Calculated properties

- Bi1 Sb3 Se3 Te3 (Cm), two-dimensional crystal, number of layers: 2: HSE06@PBE computed direct gap E_g,dir 0.614 eV
- Be2 Se2 Te3 Zn3 (Cm), neutral Be vacancy defect (Vac_Be) (next to 1 Se and 3 Te), 30-atom supercell, elemental reference states: WC (remark: doubtful: it includes the strain energy of another functional's geometry) formation energy E_f 2.44 eV
- tetragonal rutile tin(IV) oxide(001) slab, d_slab = 8.1 Å: HSE06@PBE VBM depth below vacuum 7.87 eV [measured: SnO2 (rutile, P42/mnm): ionisation energy = 8.5 eV]
- B1 In1 P2(11-20) slab (R3m), d_slab = 7.3 Å: optB86b-vdW VBM depth below vacuum 5.16 eV
- KNa3Se2 (P-4m2): PBE bulk elastic modulus 21 GPa
- Hf2SnS6 (C2/m), sheet, 1 layer: LDA reciprocal of the direction-averaged inverse hole effective mass 0.328 m0
- TeSe (C2): LDA atomic volume 27.5 Å³/atom
- cubic rhenium(VI) oxide (Pm-3m), neutral Re vacancy defect (Vac_Re), Re-rich case, periodic cell with 32 atoms: PET-OMat-S (machine-learned potential) formation energy E_f 10.41 eV
- RbF (Fm-3m), (001) surface, 8.2 Å film: HSE06@PBE VBM depth below vacuum 7.45 eV
- ZrSSe (P3m1), neutral S vacancy, 27-atom cell, from the pure elements: LDA (remark: doubtful: it includes the strain energy of another functional's geometry) formation energy E_f 3.54 eV
- S2 Te2 V1 W1 (P-6m2), Br on the Te site (Br_Te), 1 out of 8: PBE+D3(BJ) average DOS within approximately ±0.4 eV of the Fermi level 0.389 states/eV per atom, spin polarization around the Fermi energy -5.48 %, total magnetization of the cell 0.451 μB, maximum spin magnetic moment on a single atom 0.284 μB
- Ag1 Sb3 Ta2 (P-4m2), neutral Sb vacancy defect (Vac_Sb) (8-fold site), 24-atom supercell, elemental reference states: rVV10 (remark: doubtful: it includes the strain energy of another functional's geometry) formation energy E_f 1.59 eV
- Ge1 O6 Si2 (C222): PBE (remark: doubtful) reciprocal of the direction-averaged inverse hole effective mass 2.894 m0
- Cu4 La1 Pd1 (R3m), In on the Pd site (In_Pd), 1 out of 4: PBEsol average DOS within approximately ±0.4 eV of the Fermi level 0.444 states/eV per atom
- Al12 As8 P1 Sb3 (Cm): LDA (remark: doubtful: it includes the strain energy of another functional's geometry) energy relative to the composition-weighted average of Al3PAs2 and Al3SbAs2 in their Imm2 forms 5.763 meV atom⁻¹
- ordered MgS0.5Se0.5(11-20) slab (R-3m), d_slab = 9.4 Å: LDA (remark: doubtful: it includes the strain energy of another functional's geometry) surface formation energy 1.08 J/m²
- Pd3 Si2 Ti2 (R3m), Ge on the Si site (Ge_Si) (11-fold site), 25% Ge doping: PBEsol unit cell dimension a 4.194 Å, unit-cell parameter c 21.40 Å, mean dopant-site bond length (CN = 11) 2.825 Å, atomic volume change ΔΩ/Ω_0 0.799 %
- Bi2 Na2 S3 Te1 (Cm): PET-MAD-S 1.6 (machine-learned potential) heat of formation -0.82 eV/atom
- TiSiO4 (titanium orthosilicate) (Cmmm), B on the Si site (B_Si), 1 out of 4: PBE (remark: doubtful: it includes the strain energy of another functional's geometry) ΔE_sub 3.66 eV
- Ti2PtZn (P4mm): LDA (remark: doubtful: it includes the strain energy of another functional's geometry) heat of formation -0.53 eV/atom
- InBi (indium monobismuthide), (100)-oriented slab, ~12 Å thick, outermost Bi replaced by Sb: PBEsol computed energy gap 0.00 eV
- Nb1 Pd1 Y1 (I4mm): LDA (remark: doubtful: it includes the strain energy of another functional's geometry) heat of formation -0.18 eV/atom
- CoPdGe2 (P21), (001) surface, 4.9 Å film: LDA (remark: doubtful: it includes the strain energy of another functional's geometry) surface formation energy 1.19 J/m²
- Cu2HgBr4 (I-42m), Cd substituting for Hg, 1 in 5: MACE-MPA-0 (machine-learned potential) ΔE_sub -1.09 eV
- 2H-tungsten(IV) sulfide (P63/mmc), two-dimensional crystal, number of layers: 3: HSE06@PBE electron affinity χ 3.68 eV [measured: WS2 (R3m): electron affinity = 3.62 eV (film, 1 layer, inverse photoemission with UPS)]
- B3 magnesium selenide(110) slab, d_slab = 12.6 Å: PBEsol ⟨d_NN⟩ 2.533 Å, height difference between the highest and lowest nuclei in the film 10.81 Å, minimum interatomic distance 2.498 Å
- H2 K1 P1 (P21/m): PBE m_e* 0.38 m0
- Bi2 S1 Te2 (R3m), two-dimensional crystal, number of layers: 2: HSE06@PBE (remark: doubtful) electron affinity χ 3.92 eV
- TiSe2O6 (P21/c), Ta substituting for Ti, 1 in 4: PBEsol (remark: doubtful: it includes the strain energy of another functional's geometry) ΔE_sub 1.03 eV
- ordered PtGe0.5Si0.5(010) slab (P21/m), d_slab = 7.3 Å: PET-OMat-S (machine-learned potential) surface formation energy 1.15 J/m²
- ordered Ge0.5Si0.5O2(010) slab (P21/c), d_slab = 8.7 Å: HSE06@PBE computed direct gap E_g,dir 4.611 eV
- zinc-blende cadmium(II) selenide(110) slab, d_slab = 8.6 Å: bond-order (force field) surface formation energy 0.75 J/m²